Simulation summary

* zinc monosulfide (P3m1), point defect Ir_Zn (site 1 of 8), 3.12% Ir substitution: DFT (PBEsol) (remark: doubtful: the moment doesn't fit the electron count, so bands are partly filled on this k-mesh) computed maximum bandgap in the neighbourhood of the Fermi energy 0.457 eV, computed energy gap between occupied and unoccupied states 0.000 eV; vs observed: undoped ZnS (phase not stated): band gap 3.6 eV (bulk)
* magnesium telluride (Imm2), point defect V_Te[0], (110)-oriented, in-plane biaxial strain of +0.5%, supercell size 32 atoms: PBE0@PBE computed maximum bandgap in the neighbourhood of the Fermi energy 3.079 eV, computed energy gap between occupied and unoccupied states 3.079 eV; vs observed: undoped MgTe (phase not stated): band gap 3.5 eV (approximate value)
* BiSO (I4/mmm), neutral S vacancy, 30-atom cell: DFT (PBEsol) computed maximum bandgap in the neighbourhood of the Fermi energy 0.554 eV, computed energy gap between occupied and unoccupied states 0.554 eV
* Sr4Bi2O (P21/m), neutral Bi interstitial, 28-atom cell: DD-PBE0 computed maximum bandgap in the neighbourhood of the Fermi energy 0.201 eV, computed energy gap between occupied and unoccupied states 0.201 eV, net spin magnetic moment per cell 1 μ_B, maximum atom-resolved spin moment 0.194 μ_B
* Al5GaPAs5 (Pmm2): DFT-LDA computed maximum bandgap in the neighbourhood of the Fermi energy 1.295 eV, computed energy gap between occupied and unoccupied states 1.295 eV
* alpha-rhombohedral elemental boron: PBE0 computed maximum bandgap in the neighbourhood of the Fermi energy 2.770 eV, computed energy gap between occupied and unoccupied states 2.770 eV; vs observed: B (β-rhombohedral, R-3m): band gap 1.45 eV (indirect interband, 10B enriched, extrapolated to 0 K)
* chalcopyrite CuAlS2 (I-42d), B substituting for Al, 25% B: hybrid DFT (HSE06) computed maximum bandgap in the neighbourhood of the Fermi energy 3.069 eV, computed energy gap between occupied and unoccupied states 3.069 eV; vs observed: undoped CuAlS2 (I-42d): band gap 3.5 eV (optical absorption and thermoreflectance)
* Li2CsSb (Pmmn): AM05 computed maximum bandgap in the neighbourhood of the Fermi energy 0.848 eV, computed energy gap between occupied and unoccupied states 0.848 eV